First-principles data

Compound; Space group; System; Theory; Result; measured
ordered In0.8Al0.2As0.4P0.6; Imm2; -; SOGGA; computed smallest direct gap 0.571 eV; -
Zn2TiSnO6; R3; -; PBE0+SOC; computed smallest direct gap 5.492 eV; -
potassium lithium platinum oxide (K2Li2PtO4); C2/m; under uniaxial strain of +1% in the [001] direction; HSE; "computed smallest direct gap 3.325 eV; energy relative to the unstrained cell 0.344 meV/atom; uniaxial stress, positive in tension 0.897 GPa"; -
ordered Zn0.5Hg0.5GeO3; R3; -; GW (G₀W₀@r²SCAN); computed smallest direct gap 2.481 eV; -
rubidium iodate; Pmn2_1; -; HSE; computed smallest direct gap 4.112 eV; RbIO3 (R3m): optical gap = 4.0 eV (at an unstated temperature)
cadmium indium aluminum telluride (CdInAlTe4); I-4; cell parameters taken from ZnInAlTe4; HLE17; computed smallest direct gap 1.743 eV; -
Ga3AlP2As2; Pmm2; -; evGW@r²SCAN; computed smallest direct gap 2.303 eV; -
cadmium bismuth oxide (Cd4Bi6O13); Amm2; -; HSE; computed smallest direct gap 2.814 eV; -